Within BEEF-vdW, Ba2AgPS (P6_3/mmc, hexagonal) is found to have a formation energy per atom of -1.35 eV/atom.

Within r2SCAN+rVV10, Y2HS2 (P6_3/mmc, hexagonal) is found to have a volume of 17.5 Å^3/atom.

Within r2SCAN+rVV10, GaSbSe (P3m1) is found to have a volume of 28.7 Å^3/atom.

Li4ZnAl3 (R3m, rhombohedral) was studied in r²SCAN, where its spin polarization P of the electric current (P < 0 for minority spin) equals 0.0 %.

Within r²SCAN, Ca2YH2F5 (Imm2) is found to have a volume of 11.9 Å^3/atom.

Within r²SCAN, chromium vanadate (Cmmm, orthorhombic) is found to have a volume of 9.6 Å^3/atom. When CrVO4 (Cmcm) is measured, the volume is 11.38 Å³/atom (diffraction).

TlTaF6 (R-3, rhombohedral) was studied in HSE, where its calculated energy band gap equals 6.27 eV.

Within HSE, copper(I) iodide (P4/nmm, tetragonal) is found to have a calculated energy band gap of 2.85 eV. In the lab, CuI (F-43m) shows a band gap of 3.0 eV.

Within r2SCAN+rVV10, Al2Ge2Te5 (P-3m1, trigonal) is found to have an average electron effective mass of 0.28 m₀.

BaSbO3 (R-3, rhombohedral) was studied in r2SCAN+rVV10, where its ε_s equals 43.6.

Within r2SCAN+rVV10, Cs2HfO3 (Cmcm, orthorhombic) is found to have a formation energy per atom of -2.65 eV/atom.

Within Boltzmann equation in PET-MAD (on a structure that the potential relaxed and DFT didn't), Na2Pt(BO3)2 (R-3, rhombohedral) (temperature: 300, grain: 20) is found to have a mean LTC at 300 K (phonon Boltzmann equation, machine-learned force field) of 6.10 W/m·K, a highest principal lattice thermal conductivity at 300 K from the Peierls–Boltzmann equation with a machine-learned force field of 7.30 W/m·K, a lattice thermal conductivity along the least conductive direction at 300 K (BTE, machine-learned potential) of 3.70 W/m·K, a κ_L anisotropy (max/min) at 300 K from the phonon BTE with an ML potential of 1.98, a κ_L,avg (300 K, isotopically pure, BTE, MLIP) of 6.20 W/m·K and an avg. phonon linewidth/frequency (300 K, BTE, ML potential) of 2.1 %.

germanium diphosphide (P-42_1m, tetragonal) was studied in r2SCAN+rVV10, averaged at 300 K, where its average hole effective mass equals 0.40 m₀.

Pd3Pb (Pm-3m, cubic) was studied in r²SCAN, where its minimum plasma frequency over all directions equals 1.82 eV, its ω_p (maximum over directions) equals 1.82 eV, its r.m.s. velocity on the Fermi surface equals 3.52 10⁵ m/s, its product of bulk resistivity and electron mean free path equals 62.2 10⁻¹⁶ Ω m², its ρ_0λ along the optimal transport axis equals 62.2 10⁻¹⁶ Ω m² and its ρλ figure of merit along the least favorable axis equals 62.2 10⁻¹⁶ Ω m².

Cu8P4H (Pm-3m, cubic) was studied in r²SCAN, where its ρ equals 6.42 g cm⁻³, its cohesive energy E_c equals 3.55 eV/atom and its D(E_F) equals 0.406 per eV per atom.

Within r²SCAN, LaPS (Pnma) is found to have a ρ of 4.78 g cm⁻³, an energy relative to competing phases of -66 meV per atom and a cohesive energy E_c of 5.33 eV/atom.

Within r²SCAN, NiHfS2 (P2_1/m, monoclinic) is found to have a calculated energy band gap of 0.09 eV.

Within rev-vdW-DF2, Nb9Pd (R-3m, rhombohedral) is found to have a magnetic moment of 0.00 μB/atom.

Within r²SCAN, Ti2In5 (Cmmm) is found to have a calculated energy band gap of 0.00 eV. Experiment gives Ti2In5 (P4/mbm) a band gap of 0 eV (metallic, no gap).

magnesium arsenide (Pbcn, orthorhombic) was studied in r²SCAN, where its formation energy per atom equals -0.73 eV/atom. In the lab, Mg3As2 (phase not stated) shows a formation enthalpy of -440 kJ/mol (298 K, Knudsen effusion mass spectrometry).

211 MAX phase Lu2SnC (wavelength: 633, thickness: 10) was studied in PBEsol, from the optical spectrum, where its conduction-electron plasma energy equals 4.56 eV.

Within r²SCAN, PbNb3S6 (P6_3/mcm, hexagonal) is found to have a polarization-dependent reflectance difference (555 nm) of 7 points.

Within r2SCAN+rVV10, averaged at 300 K, stannite Cu2ZnSiTe4 is found to have an average hole effective mass of 0.42 m₀.

Within r²SCAN, thallium indium diselenide (R-3m, rhombohedral) (remark: without LO-TO splitting) is found to have a top zone-centre optical mode of 167 cm⁻¹.